Calculated properties

tetragonal plumbous oxide (PbO) in P4/nmm, on the lattice of SnO | PBE+D3(BJ) | calculated band gap: 0.38 eV; vs measured: unstrained PbO (tetragonal, P4/nmm): band gap 1.9 eV (indirect)
NbW3Se8 in Imm2, at 6 GPa | PBE+D3(BJ) | calculated band gap: 0.00 eV
orthorhombic chromium(IV) oxide (CrO2) in Pnma, spins ferromagnetic | r²SCAN | calculated band gap: 0.00 eV
TiSiO4 in Cmmm, +0.5% biaxial strain in the (001) plane | HSE06 | calculated band gap: 2.66 eV
trigonal Zr4Hf2CO5 in P3m1 | PBEsol | calculated band gap: 0.00 eV
trigonal Au3RbSe2 in P-3m1, -0.75% uniaxial strain along [0001] | GW (G0W0@PBE) | calculated band gap: 2.38 eV
rhombohedral calcium metastannate (CaSnO3) in R3m | PBE | calculated band gap: 1.77 eV; vs measured: CaSnO3 (perovskite, Pnma): optical gap 4.44 eV
Hf6S10TeSe, sheet, +1% biaxial strain in its plane | GLLB-SC | calculated band gap: 1.65 eV
HfZrO4 in R-3m, at 1.5 GPa | HSE06@PBE | calculated band gap: 5.49 eV
rhombohedral ordered Sn0.75Si0.25O2 in R-3, -1.5% biaxial strain in the (10-10) plane | HSE06@PBE | calculated band gap: 2.78 eV
cubic TiHfPb2O6 in Fm-3m, +2.4% uniaxial strain along [110] | PBEsol | calculated band gap: 2.27 eV
MgP2SnS6, 2D form, +1.6% biaxial strain in its plane | HSE06@PBE | calculated band gap: 2.67 eV
zinc-blende CdS in F-43m | PBEsol | calculated band gap: 0.97 eV; vs measured: band gap 2.4 eV (sphalerite)
orthorhombic SnZnPAs in Pmm2 | r²SCAN | calculated band gap: 0.43 eV
monoclinic Ti2PbBaO6 in Pm | PBEsol | calculated band gap: 1.89 eV
cubic barium zirconium oxide in Pm-3m, at 3 GPa | PBE | calculated band gap: 3.21 eV; vs measured: BaZrO3 (Pm-3m): optical gap 4.76 eV (assuming an indirect gap, at an unstated temperature, from a Tauc plot of transmission, on a single crystal)